DFT results

DFT-r2SCAN gives tetragonal ordered Mg₀.₂₅Cd₀.₇₅Te in P4̄m2, No. 115 (lattice fixed to that of MgZn₃Te₄) (remark: without LO-TO splitting) a highest Γ-point phonon frequency of 319 cm-1. DFT-HSE06 gives B19 VPt (uniaxial strain ε = -1.6% along [010]) (remark: without LO-TO splitting) a highest Γ-point phonon frequency of 258 cm-1. DFT-PBEsol gives orthorhombic In₂Ga₃BSb₆ in Pmm2, No. 25 (remark: without LO-TO splitting) a highest Γ-point phonon frequency of 445 cm-1. rVV10 predicts that monoclinic WF₅ in C2/c, No. 15 (under biaxial strain of +2.4% in the (001) plane) (remark: without LO-TO splitting) has a highest Γ-point phonon frequency of 684 cm-1. In experiments on unstrained WF5 (C2/m), the highest zone-centre phonon is 751 cm⁻¹ (powder, 295 K, ATR infrared spectroscopy). DFT-r2SCAN gives rhombohedral AcTlSe₂ in R3̄m, No. 166 (remark: without LO-TO splitting) a highest Γ-point phonon frequency of 141 cm-1. DFT-PBEsol gives BaScSn in P4/nmm (remark: without LO-TO splitting) a highest Γ-point phonon frequency of 207 cm-1. PET-MAD-S 1.6 (machine-learned potential) gives CsCl-type LiPd (under biaxial strain of +3% in the (111) plane) (remark: without LO-TO splitting) a highest Γ-point phonon frequency of 401 cm-1. SevenNet-l3i5 (machine-learned potential) predicts that monoclinic Cu₄Mg₂SiGeS₈ in Pm, No. 6 (remark: without LO-TO splitting) has a highest Γ-point phonon frequency of 482 cm-1. DFT-PBEsol predicts that Pt2Cu3 in R-3m (+2.4% biaxial strain in the (0001) plane) (remark: without LO-TO splitting) has a highest Γ-point phonon frequency of 256 cm-1. DFT-PBEsol predicts that monoclinic HfTa₂Nb₂ in C2/m, No. 12 (lattice fixed to that of TiTa₂Nb₂) (remark: without LO-TO splitting) has a highest Γ-point phonon frequency of 172 cm-1. r2SCAN+D3(BJ) gives monoclinic Al₂Te₅ in Cc, No. 9 (lattice fixed to that of In₂Te₅) (remark: without LO-TO splitting) a highest Γ-point phonon frequency of 377 cm-1. MACE-MPA-0 (machine-learned potential) predicts that delafossite PdCoO2 in R-3m (+1.5% uniaxial strain along [1-100]) (remark: without LO-TO splitting) has a highest Γ-point phonon frequency of 518 cm-1. Experiment gives unstrained PdCoO2 (delafossite, R-3m) a highest zone-centre phonon of 730 cm⁻¹ (single crystal).